C12H14O16Zn3 (P-1): theory against experiment

Volume. In the lab it is 9.74 Å³/atom (298 K, diffraction). Calculations give 9.18 Å³/atom with r²SCAN+rVV10.